Computed values

| compound | symmetry | system | method | remark | result | experimental value |
|---|---|---|---|---|---|---|
| ordered Sc0.8In0.2N | #71 | (010) biaxial strain, ε = +0.8% | PET-OMat-S (machine-learned potential) | - | energy relative to the unstrained cell 1.692 meV/atom; mean in-plane stress, positive in tension 2.818 GPa | - |
| PbGeSi14 | #111 | - | GFN1-xTB (tight binding) | - | elastic constant C44 48.06 GPa | - |
| Li2SrGeS4 | I-42m | - | PBE+D3 | - | mean electron mass 0.45 electron masses | - |
| cubic aluminium phosphide | - | (001) biaxial strain, ε = -1.6% | PBE | - | calculated smallest direct gap 3.144 eV | unstrained AlP (F-43m): smallest direct gap = 3.62 eV (experimental value from Madelung's handbook) |
| SrIn2SbP | #186 | uniaxially strained by +0.5% along [0001] | rev-vdW-DF2 | - | energy relative to the unstrained cell 0.143 meV/atom; uniaxial stress, positive in tension 0.311 GPa | - |
| Ni6GaSn | P-6m2 | +3.6% biaxial strain in the (0001) plane, other dimensions held | SevenNet-l3i5 (machine-learned potential) | - | energy relative to the unstrained cell 33.29 meV/atom; mean in-plane stress, positive in tension 10.89 GPa | - |
| GeSi2 | #164 | -3.6% biaxial strain parallel to (0001), zero out-of-plane strain | GFN1-xTB (tight binding) | doubtful: so small a gap may close between the k-points | calculated band gap 0.1 eV | - |
| MgMn2Te3 | P-3m1 | - | SevenNet-l3i5 (machine-learned potential) | - | volume 25 Å³ per atom | - |